First-principles data

When Na2Ti3O7 (P21/m) is measured, the formation enthalpy is -850 kcal/mol (298 K). r2SCAN0 predicts that monoclinic Na2Ti3O7 (sodium trititanate) [P21/m, #11] has a formation energy per atom of -3.08 eV per atom.
When Cu2ZnSiS4 (Pmn21) is measured, the band gap is 3.04 eV (orthorhombic, wurtzite-derived). HSE06 gives wurtz-stannite copper zinc silicon sulfide (using the r²SCAN-relaxed structure) a calculated E_gap of 2.67 eV.
r2SCAN+D4 gives monoclinic ZnB12O24H10 [P21/c, #14] a cell length a of 11.447 Å, a b-axis lattice constant of 8.535 Å, a lattice constant c of 8.631 Å and a beta of 102.56 deg.
In experiments on ZrB12 (Fm-3m), the C11 is 443 GPa (low-temperature measurement) and the C12 is 129 GPa (low-temperature measurement). HSE06 predicts that cubic ZrB12 (zirconium dodecaboride) [Fm-3m, #225] has an aggregate shear modulus of 220 GPa, a Young's modulus of a randomly oriented polycrystal of 508 GPa, an isotropic Poisson's ratio of 0.156, a C11 of 460 GPa, a C12 of 139 GPa and a C13 of 139 GPa.
r2SCAN gives BaGd2ZnO5 [Pnma] a formation energy per atom of -3.09 eV per atom.
vdW-DF-cx gives tetragonal InBa3S4Cl [I4/mcm, #140] a formation energy per atom of -1.93 eV per atom.
In experiments on KLuW2O8 (C2/c), the Debye temperature is 303 K (calorimetric, T^3 term of the low-temperature heat capacity). vdW-DF2 gives α-KLuW a longitudinal elastic wave velocity of 4.11 km s⁻¹, a S-wave velocity V_S of 1.88 km s⁻¹ and a T_D of 253 K.
In experiments on BeTe (F-43m), the band gap is 2.7 eV (zincblende). G0W0 from PBE predicts that zincblende beryllium telluride (using the r²SCAN-relaxed structure) has a calculated E_gap of 3.08 eV.